Simulation summary

## V3Sb2Se3 (P-62m), under uniaxial strain of -1.2% in the [0001] direction
PBEsol results
⟨ε⊥⟩: 0.259 %

## InGaO3 (R32), -1.5% biaxial strain in (11-20), no Poisson relaxation
PBE results
E(ε) − E(0): 6.861 meV atom⁻¹
mean in-plane stress σ∥ (positive = tensile): -6.060 GPa

## ordered Ga0.75Al0.25N (P3m1), (0001) in-plane biaxial strain of +3%
PBE+D4 results
computed direct band gap: 1.984 eV
expt.: Ga0.75Al0.25N (alloy, P63mc): band gap 3.95 eV (film, 106 nm, 300 K, spectroscopic ellipsometry)

## ordered HgS0.5Se0.5 (Amm2)
rVV10 results
mass per unit volume: 8.561 g cm⁻³
nearest-neighbor distance averaged over all atoms: 2.726 Å
cell length a: 3.892 Å
lattice parameter b: 3.796 Å
unit-cell edge length c: 13.45 Å
mean distance d_avg of the 5 nearest atoms from the Hg site: 2.842 Å

## ordered Ge0.75Sn0.25 (P-4m2), under uniaxial strain of -1.2% in the [110] direction
TPSS results
average volume per atom: 27 Å³ per atom

## ordered PdGe0.25Si0.75 (R3), using the Co4GeSi3 cell parameters
PBEsol results
nearest-neighbor distance averaged over all atoms: 2.350 Å
mean distance d_avg of the 13 nearest atoms from the Pd site: 2.543 Å

## Ca3SiS (P3m1)
LDA results
remark: doubtful: it includes the strain energy of another functional's geometry
ΔHf: -0.9 eV atom⁻¹

## SnSiN2O (Cc)
PBE results
remark: doubtful: it includes the strain energy of another functional's geometry
ΔHf: -0.8 eV atom⁻¹

## PbSrHf2O6 (P4/mmm)
PBEsol results
average volume per atom: 14 Å³ per atom

## SrTiO3 (P4mm)
revPBE+U results
lowest optical-branch frequency at the BZ center (negative for an imaginary mode): 31.47 cm^-1
⟨ε∞⟩: 5.550
long-wavelength index of refraction (isotropic average): 2.356
ne − no: -0.034
expt.: SrTiO3 (Pm-3m): electronic permittivity 6.1 (refractive index squared), refractive index 2.417 (at 580 nm); SrTiO3 (phase not stated): size of the birefringence 0.0024 (single crystal, fully 18O-substituted, approximate low-temperature maximum, under 1.40 kV/cm along [110], rotating analyzer)

## HfGeO4 (hafnium germanate) (P-42_1m)
PBE results
mass per unit volume: 7.769 g cm⁻³
nearest-neighbor distance averaged over all atoms: 1.953 Å
cell length a: 4.668 Å
unit-cell edge length c: 6.181 Å
mean distance d_avg of the 6 nearest atoms from the Ge site: 1.945 Å

## NbMo2Se4 (C2/m)
SevenNet-l3i5 (machine-learned potential) results
G_Hill: 26.98 GPa
Hill Young's modulus EH: 71.84 GPa
isotropic Poisson ratio (VRH): 0.332
vL (polycrystal): 3.873 km s⁻¹
S-wave velocity of the polycrystalline material: 1.944 km s⁻¹
ΘD (elastic): 239.3 K

## PbTiO3 (lead titanium oxide) (Amm2)
PBE results
computed direct band gap: 2.307 eV

## VWN2 (P-3m1)
PET-OMat-S (machine-learned potential) results
lowest optical-branch frequency at the BZ center (negative for an imaginary mode): 174.1 cm^-1

## L12 Au3Ag
PBEsol results
isotropic Poisson ratio (VRH): 0.409
vL (polycrystal): 3.436 km s⁻¹
S-wave velocity of the polycrystalline material: 1.345 km s⁻¹
ΘD (elastic): 176.2 K

## ordered AlP0.5As0.5 (F-43m)
SevenNet-l3i5 (machine-learned potential) results
ΔHf: -0.6 eV atom⁻¹